Calculated properties

## Al2ScInN4 (P2/m), uniaxial [001] strain of +2.4%, laterally clamped
SCAN results
elastic strain energy: 8.197 meV per atom
uniaxial stress (tension positive): 11.28 GPa

## double perovskite Ba2ScNbO6 (Fm-3m)
SevenNet-0 (machine-learned potential) results
E_f: -3.12 eV/atom

## KInSn (F-43m)
GGA-PBEsol results
atomic volume: 32.4 Å3/atom

## Hf2ZrTiO8 (Pm), +3% biaxial strain in the (001) plane, other dimensions held
GGA-PBEsol results
average in-plane stress (tensile positive): 8.835 GPa

## IrPtNiAl3 (P4mm)
GGA-PBEsol results
cell parameter a: 2.935 Å
lattice parameter c: 9.196 Å
crystallographic density D_x: 11.04 g/cm^3
mean nearest-neighbour distance: 2.552 Å

## Sr2CuTeO6 (I4/m)
r²SCAN results
cell parameter a: 5.424 Å
lattice parameter c: 8.547 Å
crystallographic density D_x: 6.108 g/cm^3
mean nearest-neighbour distance: 2.072 Å
shortest O–X distance (X in the first shell): 1.916 Å
distance from oxygen to the furthest atom in its first coordination sphere: 1.978 Å
lab value: a = 5.432, c = 8.467 Å (powder XRD)

## Zn2Al5 (C2/m), -3% biaxial strain in the (001) plane
GGA-PBE results
remark: doubtful
elastic strain energy: 6.347 meV per atom

## Heusler ZnCo2Ge
WC results
magnetic moment: 0.00 μB per atom

## hexagonal zinc sulfide
GGA-PBE results
atomic volume: 20.2 Å3/atom
lab value: volume = 19.81 Å³/atom (diffraction)

## BaSrMgReO6 (F-43m), uniaxial [001] strain of +1.5%, laterally clamped
GGA-PBE results
mean nearest-neighbour distance: 2.145 Å
shortest Mg–X distance (X in the first shell): 2.095 Å
distance from magnesium to the furthest atom in its first coordination sphere: 2.142 Å

## Ge2Al2O5 (P-3m1)
r²SCAN+rVV10 results
atomic volume: 10.8 Å3/atom

## AgAuSn6Bi2 (C2)
MACE-MPA-0 (machine-learned potential) results
lowest Γ-point phonon frequency excluding acoustic modes (imaginary reported as negative): 18.23 cm⁻¹

## GeTi3C3Sn (Pm)
GGA-PBE results
calculated band gap: 0.00 eV

## GeSc4Te7 (P-3m1)
GGA-PBE results
hole conductivity effective mass (directional harmonic mean): 0.387 m_e

## Fe5Co2PdNi2 (P4/mmm)
GGA-PBE results
cell parameter a: 2.975 Å
lattice parameter c: 13.55 Å
crystallographic density D_x: 8.594 g/cm^3
mean nearest-neighbour distance: 2.479 Å
shortest Ni–X distance (X in the first shell): 2.462 Å
distance from nickel to the furthest atom in its first coordination sphere: 2.629 Å

## MgSnSb2 (R3m)
DFT-LDA results
atomic volume: 33.5 Å3/atom

## w-BN (P63mc)
GFN1-xTB (tight binding) results
modulus of rigidity (Hill average): 361.2 GPa
E_Hill: 827.1 GPa
C11: 905.1 GPa
C12: 169.1 GPa
C13: 76.54 GPa
C33: 1041 GPa
lab value: BN (cubic (c-BN), F-43m): shear modulus = 405 GPa; BN (phase not stated): Young's modulus = 85.5 GPa (ceramic, 298 K, parallel to grain)

## K5Cr8O16 (P-1)
PBE+U results
largest local spin magnetic moment μ_spin: 2.940 μB

## WVN2 (P-3m1)
SevenNet-0 (machine-learned potential) results
modulus of rigidity (Hill average): 136.4 GPa
E_Hill: 364.8 GPa
C11: 570.8 GPa
C12: 336.1 GPa
C13: 212.5 GPa
C33: 697.9 GPa

## hexagonal iron telluride
GGA-PBE results
DOS within ~0.2 eV of E_F: 1.002 states/eV per atom
mean Fermi velocity ⟨v_F⟩: 2.715 10⁵ m/s
spin polarization around the Fermi energy: -34.03 %
largest local spin magnetic moment μ_spin: 1.935 μB
lab value: FeTe (P4/nmm): ordered moment = 2 μB (for Fe, approximate value, slight excess Fe, neutron diffraction)

## LiCa2Fe2 (C2/c)
GGA-PBE results
E_f: 0.36 eV/atom

## CoCu (P63/mmc), +1.6% [1-100] uniaxial strain
GGA-PBEsol results
atomic volume: 10.9 Å3/atom

## HfTi2VO8 (P2)
AM05 results
remark: doubtful: it includes the strain energy of another functional's geometry
E_f: -2.92 eV/atom

## TmGdCo12P7 (P-6)
PBE+U results
E_f: -0.80 eV/atom

## BaCaGe2O6 (P4/mmm)
rigid-ion Morse (force field) results
C44: 149.4 GPa

## beta-HGaO2 (Pmn21)
GGA-PBEsol results
E_f: -1.65 eV/atom
lab value: HGaO2 (Pnma): formation enthalpy = -705.1 kJ/mol (powder, from solubility measurements and heat-capacity entropy)

## RbAlSiO4 (P63), on the lattice of KAlSiO4
GGA-PBEsol results
calculated band gap: 4.75 eV

## Mg2PI (R3m)
PBE+D3(BJ) results
atomic volume: 29.0 Å3/atom

## Eu12Pd6Ge (Im-3)
PBE+U results
largest local spin magnetic moment μ_spin: 6.800 μB

## α-magnesium chloride (R-3m), biaxially strained by +2% in the (0001) plane
PBE+D3(BJ) results
cell parameter a: 3.689 Å
lattice parameter c: 17.34 Å
crystallographic density D_x: 2.320 g/cm^3
mean nearest-neighbour distance: 2.521 Å
shortest Cl–X distance (X in the first shell): 2.521 Å
distance from chlorine to the furthest atom in its first coordination sphere: 2.521 Å
lab value: unstrained MgCl2 (R-3m): a = 3.632, c = 17.795 Å, density = 2.3 g/cm³ (298 K)

## MnZn3 (P4/mmm), biaxially strained by +1.6% in the (001) plane
SevenNet-0 (machine-learned potential) results
atomic volume: 14.0 Å3/atom
lab value: unstrained MnZn3 (Pm-3m): volume = 14.38 Å³/atom (diffraction)

## aluminum
PW91 results
remark: doubtful: it includes the strain energy of another functional's geometry
energy per atom referenced to the P63/mmc structure: -15.51 meV per atom